Simulation summary

HSE gives Si4AsN3O2 [P1] (P1 order with 42% unlike pairs) a crystallographic density D_x of 3.285 g cm⁻³, a ⟨d_NN⟩ of 1.727 Å, a cell length a of 5.705 Å, a b lattice parameter of 7.225 Å and a lattice parameter c of 7.274 Å.
HSE gives Au4Ag3CdIn [P1] a calculated VBM–CBM gap of 0.00 eV.
r²SCAN gives the Co-Pd compound Co7Pd [P-6m2] (+1% biaxial strain in the (10-10) plane, other dimensions held) a net spin moment of 1.63 μB/atom.
PET-OMat-S (machine-learned potential) gives the Zr-Mn-Pd compound ZrMn2Pd9 [P4/mmm] (+1.2% uniaxial strain along [100]) a V/N of 15.6 Å³ per atom.
r²SCAN gives the Ti-Mo-Al compound Ti3MoAl2 [P4/mmm] (at 4 GPa) a V/N of 15.6 Å³ per atom.
r2SCAN+D3(BJ) predicts that C30H12S4 [P-1] has a formation energy from the elements of 0.03 eV/atom.
HSE12+SOC predicts that the Li-Th-Bi compound Li2ThBi2 [P-3m1] (at 3 GPa) has a V/N of 26.2 Å³ per atom.
vdW-DF gives Pb4Bi2O [I4/mmm] a density of states within about 0.2 eV of the Fermi energy of 0.221 states/eV per atom.
revTPSS gives TiCuAg3Al [Amm2] (remark: doubtful: it includes the strain energy of another functional's geometry) a formation energy from the elements of -0.05 eV/atom.
HSE predicts that Zn4O3S [I-42m] (+0.8% uniaxial strain along [110]) has an average lateral strain of -0.168 %.
HSE06+D3 predicts that SO2 [Aea2] (at 1 GPa) has a longest S–neighbour distance in the first coordination sphere of 1.423 Å and a relative volume change of -9.944 %.
PET-OMat-S (machine-learned potential) gives zirconium chromium antimonide (Zr6CrSb2) [P-62m] a single-crystal elastic constant C44 of 62.01 GPa, a Poisson's ratio (Hill) of 0.304, a polycrystalline P-wave velocity of 4.780 km/s, a speed of sound (shear waves, polycrystal) of 2.537 km/s and a θ_D^el of 302.9 K.
GW (G0W0@LDA) gives K3SeF [Pm-3m] (on the lattice of K3TeF) a calculated direct band gap of 3.392 eV.
HISS gives C18H12N2O2 [C2] (at 2 GPa) a calculated VBM–CBM gap of 3.79 eV.
r2SCAN0 gives chalcopyrite CuGaSe2 [I-42d] (+3.6% shear strain between [110] and [001]) a calculated direct band gap of 2.176 eV. Experiment gives unstrained CuGaSe2 (chalcopyrite, I-42d) a band gap of 1.66 eV.
r2SCAN+D3(BJ) predicts that LiO2Br [P4_2/ncm] (+1.2% biaxial strain in the (001) plane) has a V/N of 13.8 Å³ per atom.
r²SCAN gives the Cu-Au-Sn compound Cu5Au5Sn2 [P2] (at 7.5 GPa) a density of states within about 0.4 eV of the Fermi energy of 0.268 states/eV per atom.
HSE predicts that MoZn [I4/mmm] (+2% biaxial strain in the (100) plane) has a V/N of 15.3 Å³ per atom.
GGA-PBEsol gives K2CuC2O6 [Fdd2] a V/N of 14.1 Å³ per atom. Experiment gives it a volume of 14.11 Å³/atom (diffraction).
GGA-PBEsol gives niobium titanium tantalum carbide (Nb2TiTa2C5) [R3m] (at 2 GPa) a V/N of 10.7 Å³ per atom.
GGA-PBEsol predicts that cerium bismuth telluride (CeBiTe) [P4/nmm] (remark: doubtful) has a density of states within about 0.2 eV of the Fermi energy of 3.327 states/eV per atom.
HSE gives gamma-bismuth stannate (+2% biaxial strain in the (110) plane) a crystallographic density D_x of 8.352 g cm⁻³, a ⟨d_NN⟩ of 2.133 Å, a minimum distance from Bi to its nearest neighbors of 2.306 Å, a longest Bi–neighbour distance in the first coordination sphere of 2.648 Å and a strain perpendicular to the (110) plane of -1.636 %.
MEAM (force field) predicts that the Mn-Fe-Ni compound MnFe5Ni [R3m] has a lowest q = 0 optical phonon frequency ν_opt (minus sign if imaginary) of 46.68 cm^-1.
BLYP predicts that the Co-Ga compound Co7Ga [I4/mmm] (remark: doubtful: it includes the strain energy of another functional's geometry) has a formation energy from the elements of 0.07 eV/atom.
r²SCAN gives the Ni-Ir-Cu compound Ni4IrCu2 [C2/m] a V/N of 11.3 Å³ per atom.
WC gives Hf2Ir2Co2ZnIn [P-4m2] a density of states within about 0.2 eV of the Fermi energy of 0.363 states/eV per atom, a DOS spin polarization near E_F of 72.11 % and a highest spin magnetic moment among all atomic sites of 0.675 μB.
GGA-PBEsol predicts that AlB2-type CrB2 [P6/mmm] (-1.5% biaxial strain in the (0001) plane) has an orbital magnetic moment of the most magnetic element of -0.008 μB and an energy difference ΔE with respect to the unstrained lattice of 4.547 meV/atom.
optB88-vdW gives the Cu-Pd-Sn compound CuPdSn6 [R-3] (remark: doubtful: it includes the strain energy of another functional's geometry) a formation energy from the elements of -0.06 eV/atom.
mBJ gives tin phosphide (Sn3P4) [P-43m] (+1.6% biaxial strain in the (111) plane) a lowest photon energy hν with α ≥ 10 μm⁻¹ of 1.852 eV, a reflectance at 589 nm of 38.53 %, an index of refraction at 589 nm of 4.090, an optical constant k at λ = 589 nm of 0.840, an index of refraction at 193 nm of 1.222 and an optical constant k at λ = 193 nm of 2.506.
PET-MAD-S 1.6 (machine-learned potential) predicts that barium dititanate (BaTi2O5) [Pnma] (+1.6% uniaxial strain along [010]) has an energy difference ΔE with respect to the unstrained lattice of 1.594 meV/atom and an applied uniaxial stress (σ > 0 for tension) of 2.320 GPa.
BEEF-vdW gives the Cr-Ru-Sn compound Cr2Ru3Sn [P4/mmm] (on the lattice of Cr2Ru3Al) a density of states within about 0.2 eV of the Fermi energy of 1.169 states/eV per atom, a DOS spin polarization near E_F of 51.36 %, a highest spin magnetic moment among all atomic sites of 1.364 μB, a magnetocrystalline anisotropy per atom (positive favours an easy axis over an easy plane) of -0.027 meV/atom, a MAE per unit volume (positive for easy-axis anisotropy) of -0.336 MJ/m³ and an orbital magnetic moment of the most magnetic element of 0.002 μB.
HSE gives lanthanum copper oxide (LaCuO2) [P6_3/mmc] a calculated VBM–CBM gap of 3.93 eV.